Computed values

Calculations on RbAu(IO3)4 in P1 with r2SCAN yield an average volume per atom of 17.2 Å³ per atom. As measured, RbAu(IO3)4 (C2) has a volume of 16.34 Å³/atom (293 K, diffraction). With r2SCAN+rVV10, we obtain for CrO2F2 in No. 113 an average volume per atom of 13.9 Å³ per atom. When CrO2F2 (P21/c) is measured, the volume is 12.49 Å³/atom (153 K, diffraction). With PBEsol, we obtain for MgP2H4 in No. 33 an average volume per atom of 19.6 Å³ per atom. With r2SCAN, we obtain for D022 TiAl3 in I4/mmm an average volume per atom of 15.7 Å³ per atom. With r2SCAN, we obtain for Ag3Ir(CN)6 in P-31m an average volume per atom of 18.8 Å³ per atom. Calculations on PdAgH in P4/mmm with r2SCAN yield an average volume per atom of 11.6 Å³ per atom. Calculations on BiSbO3 in P41 with PBEsol yield an average volume per atom of 15.4 Å³ per atom. Calculations on Ba2H2S in No. 164 with r2SCAN yield an average volume per atom of 25.9 Å³ per atom. With PBE, we obtain for LiRh6BP3 in P-6m2 an average volume per atom of 13.2 Å³ per atom. Calculations on ordered PtCd0.5Zn0.5 in No. 47 with r2SCAN yield an average volume per atom of 15.7 Å³ per atom. When PtCd0.5Zn0.5 (P4/mmm) is measured, the volume is 15.22 Å³/atom (diffraction). Calculations on Ga4P4Se3S13 in No. 1 with r2SCAN+rVV10 yield an average volume per atom of 23.8 Å³ per atom. With r2SCAN+rVV10, we obtain for Tl4SrV2O8 in C2 an average volume per atom of 17.5 Å³ per atom.